{"compound": "SrZn2Cl2F4", "space_group": "Cm", "method": "DFT (PBEsol)", "remark": "doubtful", "hole effective mass (harmonic mean over directions) [m_0]": 2.197}
{"compound": "Ag1 V2", "space_group": "Fmmm, No. 69", "method": "HSE12s", "computed energy gap [eV]": 0.0}
{"compound": "As1 N1 V2", "space_group": "P6₃/mmc, No. 194", "method": "HSE06 hybrid DFT", "remark": "without LO-TO splitting", "top zone-centre optical mode [1/cm]": 591}
{"compound": "Ag1 K3 O2 Rb2 Te1", "space_group": "Pmm2, No. 25", "method": "r²SCAN+D4", "mean electronic dielectric constant ε∞": 3.214, "static refractive index n(0) averaged over directions": 1.793}
{"compound": "RbGaH4", "space_group": "F-43m", "method": "DFT (PBEsol)", "remark": "without LO-TO splitting", "top zone-centre optical mode [1/cm]": 1792}
{"compound": "Ag1 Cl7 Cs2", "space_group": "I4/mmm, No. 139", "system": "uniaxially strained by +2.4% along [001], zero transverse strain", "method": "DD-RSH-CAM", "computed energy gap [eV]": 2.6}
{"compound": "ordered PdGe₀.₄Si₀.₆", "space_group": "P4/mmm, No. 123", "system": "in the Ru₅Ge₂Si₃ lattice", "method": "HSE06 hybrid DFT", "DOS within ~0.2 eV of EF [states/eV per atom]": 0.239}
{"compound": "As1 Cu1 Mn1", "space_group": "P4/nmm, No. 129", "system": "-2% equibiaxial strain in (001)", "method": "CHGNet 0.3.0 (machine-learned potential)", "remark": "not the ground state", "strain energy [meV/atom]": 3.505, "mean in-plane stress σ∥ (positive = tensile) [GPa]": -1.807}
{"compound": "Cd2 Mg1 O6 Zn3", "space_group": "P3m1, No. 156", "method": "r2SCAN meta-GGA", "density [g/cm3]": 5.694, "avg. NN distance rNN [angstrom]": 2.007, "a-axis lattice constant [angstrom]": 3.309, "c [angstrom]": 16.64, "mean bond length between the O site and its 4 nearest neighbours [angstrom]": 2.050}
{"compound": "magnesium carbodiimide", "space_group": "R3̄m, No. 166", "system": "-2.4% [112̄0] uniaxial strain", "method": "sX-LDA", "computed min. direct gap [eV]": 5.195}
{"compound": "ordered AgGaS₁.₅Te₀.₅", "space_group": "C2, No. 5", "method": "HSE06 hybrid DFT", "a-axis lattice constant [angstrom]": 12.18, "cell parameter along the b axis [angstrom]": 5.832, "c [angstrom]": 6.049, "density [g/cm3]": 5.046, "avg. NN distance rNN [angstrom]": 2.404, "∠(a, c) of the conventional cell [degrees]": 117.6}
{"compound": "Ti3Se5S", "space_group": "P31m", "method": "rVV10", "DOS within ~0.4 eV of EF [states/eV per atom]": 0.395, "isotropic shear modulus μ (Hill approximation) [GPa]": 23.98, "Hill-averaged Young's modulus [GPa]": 59.61, "highest Gamma-point phonon wavenumber of the calculated cell [1/cm]": 314.8, "mixing energy relative to TiSe₂ and TiS₂ in the P3̄m1 structure [meV/atom]": 0.321, "isotropic Poisson ratio (VRH)": 0.243}
{"compound": "Ag1 Au1 B1 In1 S4", "space_group": "I4̄, No. 82", "method": "r2SCAN meta-GGA", "electron effective mass [m_0]": 0.15}
{"compound": "stannite-type CZGS", "system": "+1.6% [001] uniaxial strain", "method": "HSE06 hybrid DFT", "computed min. direct gap [eV]": 1.704, "strain energy [meV/atom]": 0.922, "uniaxial stress (tension positive) [GPa]": 0.993, "experiment": "unstrained Cu2ZnGeS4 (stannite, I-42m): band gap = 2.25 eV (300 K, direct)"}
{"compound": "ordered Zn₀.₅Cd₀.₅Ga₂O₄", "space_group": "C2/m, No. 12", "system": "[001]–[010] shear strain: +3.6%", "method": "DFT (PBEsol)", "strain energy [meV/atom]": 2.167, "σ_shear [GPa]": 1.776}
{"compound": "Cu1 Ga5 Y1", "space_group": "P4/mmm, No. 123", "method": "WC", "DOS within ~0.2 eV of EF [states/eV per atom]": 0.399}
{"compound": "As1 B2 P1", "space_group": "Cm, No. 8", "method": "AFQMC", "cohesion energy [eV per atom]": 4.918}
{"compound": "Br2 Cd1 F1 Tl1", "space_group": "P2₁/m, No. 11", "method": "vdW-DF-cx", "lowest optical-branch frequency at the BZ center (negative for an imaginary mode) [1/cm]": 35.11}
{"compound": "Cd1 F6 Si1", "space_group": "R3̄, No. 148", "system": "+1% equibiaxial strain in (101̄0)", "method": "DD-PBE0", "computed energy gap [eV]": 11.4}
{"compound": "CdHgZn2Se4", "space_group": "R3m", "method": "r2SCAN meta-GGA", "lowest optical-branch frequency at the BZ center (negative for an imaginary mode) [1/cm]": 21.67}
{"compound": "C1 Li1 Tl1", "space_group": "F4̄3m, No. 216", "method": "PET-OMat-S+D3(BJ) (machine-learned potential)", "longitudinal wave velocity of the polycrystalline aggregate [km/s]": 4.364, "polycrystalline transverse sound velocity [km/s]": 2.619, "Debye temperature (elastic) [K]": 358.3}
{"compound": "akimotoite (magnesium metasilicate)", "system": "uniaxially strained by +1.5% along [11̄00], zero transverse strain", "method": "DFT (PBEsol)", "remark": "without LO-TO splitting", "top zone-centre optical mode [1/cm]": 764, "experiment": "unstrained MgSiO3 (R-3): highest zone-centre phonon = 802 cm⁻¹ (powder, 293 K, Raman spectroscopy)"}
{"compound": "L10 PtPd", "space_group": "P4/mmm", "method": "r2SCAN meta-GGA", "computed energy gap [eV]": 0.0}
{"compound": "ordered WS₁.₅Te₀.₅", "space_group": "P1, No. 1", "method": "r²SCAN+D3(BJ)", "volume per atom [A^3/atom]": 20}
{"compound": "Ti1 Zn3 Zr4", "space_group": "P4/mmm, No. 123", "method": "PET-OMat-S (machine-learned potential)", "C44 [GPa]": 65.98, "isotropic Poisson ratio (VRH)": 0.346, "longitudinal wave velocity of the polycrystalline aggregate [km/s]": 4.599, "polycrystalline transverse sound velocity [km/s]": 2.230, "Debye temperature (elastic) [K]": 278.9}
{"compound": "B2 nickel monoaluminide", "space_group": "Pm3̄m, No. 221", "method": "PBEsol+DMFT", "highest long-lived on-site d-electron moment in the paramagnetic (PM) phase [μ_B]": 0.057, "largest instantaneous d-shell magnetic moment [μ_B]": 0.930, "m*/m_band": 1.160}
{"compound": "A15 V₃Ir", "method": "PET-OMAD-S (machine-learned potential)", "remark": "without LO-TO splitting", "top zone-centre optical mode [1/cm]": 316}
{"compound": "BeAg2TiO4", "space_group": "I-42m", "method": "r²SCAN+D3(BJ)", "volume per atom [A^3/atom]": 12}
{"compound": "Hf1 N4 Nb1 Ti2", "space_group": "P3m1, No. 156", "method": "DFT (PBEsol)", "remark": "without LO-TO splitting", "top zone-centre optical mode [1/cm]": 686}
{"compound": "ordered Mg₀.₄Zn₀.₆S₀.₆Te₀.₄", "space_group": "R3m, No. 160", "system": "-1% [11̄00] uniaxial strain", "method": "CAM-B3LYP", "remark": "doubtful: the k-mesh, or the interpolation on it, may be too coarse", "computed min. direct gap [eV]": 4.900}
{"compound": "ordered ZnS₀.₂₅Se₀.₂₅Te₀.₅", "space_group": "Cm, No. 8", "system": "+1.5% [010] uniaxial strain", "method": "r2SCAN meta-GGA", "computed energy gap [eV]": 0.9}
{"compound": "strontium disilicide", "space_group": "P3̄m1, No. 164", "method": "OFR2", "volume per atom [A^3/atom]": 23, "experiment": "SrSi2 (P4332): volume = 23.26 Å³/atom (diffraction)"}